First-principles data

## Ga (P6/mmm, #191)
r²SCAN results
ρ: 5.42 g/cm³
cohesive energy: 2.68 eV/atom
Fermi-level density of states: 0.377 per eV per atom
experiment: Ga (Cmce): cohesive energy = 2.81 eV per atom (0 K); Ga (face-centred orthorhombic, Cmce): density = 5.91 g/cm³ (293 K)

## Y₂Zr₂O₇ (P1, #1)
the RPA on formation and cohesion (on r2SCAN's orbitals) results
remark: from hcp Zr
RPA energy of formation ΔEf: -3.80 eV/atom
experiment: Y2Zr2O7 (Fm-3m): formation enthalpy = -985.18 kcal/mol (298 K)

## CdGaTe₂I (Cm, #8)
r²SCAN results
electronic dielectric permittivity εel (r2SCAN meta-GGA): 6.91

## GdIn₃O₆ (Pca2₁, #29)
r²SCAN results
remark: the magnetic order is undecided
largest site-resolved magnetic moment: 6.84 Bohr magnetons
saturation magnetic polarisation Js: 0.00 T
ferromagnetic stabilization energy relative to the lowest competing magnetic order: -1 meV per magnetic atom

## Fe₃Al₂ (I4₁/amd, #141)
r²SCAN results
V/N: 12.4 Å3/atom

## Sr₂CrOsO₆ (I4/m, #87)
r2SCAN+U results
net spin moment: 0.00 μB/atom
experiment: Sr2CrOsO6 (R-3): saturation moment per atom = 0.022 μB (polycrystal, 4.5 K, vibrating-sample magnetometry up to 35 T)

## MnS₂(100) slab (I4̄2d, #122)
r2SCAN+rVV10 results
workfunction: 5.92 eV

## Ti3Cr3GeSiSb (P-6)
r²SCAN results
largest site-resolved magnetic moment: 2.48 Bohr magnetons
saturation magnetic polarisation Js: 0.45 T
magnitude of the spin polarization at the Fermi level: 13 %
ferromagnetic stabilization energy relative to the lowest competing magnetic order: 116.8 meV per magnetic atom

## Mg₂(CH₂O₂N)(BO₃) (Ama2, #40), (010) facet
r2SCAN+rVV10 results
surface energy σ: 0.63 J m-2

## Ba₂TaO₅ (P1, #1)
r²SCAN results
remark: the magnetic order is undecided
largest site-resolved magnetic moment: 0.32 Bohr magnetons
saturation magnetic polarisation Js: 0.02 T
ferromagnetic stabilization energy relative to the lowest competing magnetic order: 0.0 meV per magnetic atom

## Sc₄Mn (C2/m, #12)
r²SCAN results
incompressibility: 57 GPa

## Li₃In₃Sn₅ (R3m, #160)
r2SCAN+rVV10 results
V/N: 26.9 Å3/atom

## CuSc₂O₃(TeO₃) (P1̄, #2)
r2SCAN+rVV10 results
largest site-resolved magnetic moment: 0.66 Bohr magnetons
saturation magnetic polarisation Js: 0.00 T
ferromagnetic stabilization energy relative to the lowest competing magnetic order: -2 meV per magnetic atom

## Sr4Mg3 (I4/mmm)
r²SCAN results
energy release (−ΔE) on reactive uptake of N₂: 4.20 eV per molecule
N₂ mass uptake (step 1): 6.6 %

## SrNd2ZnO5 (P4/ncc), no spin
r²SCAN results
remark: 4f levels left out
calculated smallest direct band-gap energy Eg,dir: 3.79 eV

## LiBaRuF₆ (P2₁/c, #14)
HSE results
calculated smallest direct band-gap energy Eg,dir: 2.78 eV

## FrRbRaSrBi₂ (Pmc2₁, #26)
r²SCAN results
net spin moment: 0.00 μB/atom

## PaSc₃OsPt₃Sb₄ (R3m, #160)
r²SCAN results
incompressibility: 125 GPa

## Y3O3TeCl (P4/nmm)
r2SCAN+rVV10 results
ρ: 5.48 g/cm³
E_compound − E_competing phases: 0 meV per atom
cohesive energy: 6.55 eV/atom

## La2PdSiO6 (P212121)
r²SCAN results
net spin moment: 0.00 μB/atom

## ZrCoPd₂ (P4/mmm, #123)
r²SCAN results
formation enthalpy: -0.49 eV/atom

## CuCo₃O₅ (P3m1, #156)
r2SCAN+U results
incompressibility: 87 GPa

## SbAs (P2/m, #10)
r2SCAN+rVV10 results
incompressibility: 37 GPa

## Mn₃Be₃C(110) slab (Fd3̄m, #227)
r²SCAN results
surface energy σ: 2.39 J m-2

## YbSc₂S₄ (Pnma, #62)
HSE results
formation enthalpy: -2.19 eV/atom

## RbLa₂C₆O₆N₆Cl (P6₃/m, #176)
r2SCAN+rVV10 results
incompressibility: 64 GPa

## MgTi₂Se₃(101̄2) slab (P6₃/mmc, #194)
r²SCAN results
remark: perhaps lowered by a distortion
surface energy σ: 0.71 J m-2

## LiPd2Al (I4/mmm), (100) surface
r²SCAN results
workfunction: 4.14 eV

## Ti6Mo2Fe11 (P-6m2)
r²SCAN results
largest site-resolved magnetic moment: 2.56 Bohr magnetons
saturation magnetic polarisation Js: 0.82 T
magnitude of the spin polarization at the Fermi level: 19 %

## SrSn₆ (R3̄m, #166)
r2SCAN+rVV10 results
V/N: 34.0 Å3/atom

## La₂PdS₅ (Pnma, #62)
r2SCAN+rVV10 results
formation enthalpy: -1.70 eV/atom

## YMnO₄ (I4₁/amd, #141)
r²SCAN results
stabilisation energy of spiral magnetic order with respect to the lowest-energy collinear order: 0.0 meV per magnetic atom
spin-spiral twist rate q: 0 ° per nm
angle away from parallel or antiparallel alignment for the spiral's nearest rotating spins: 0.00 °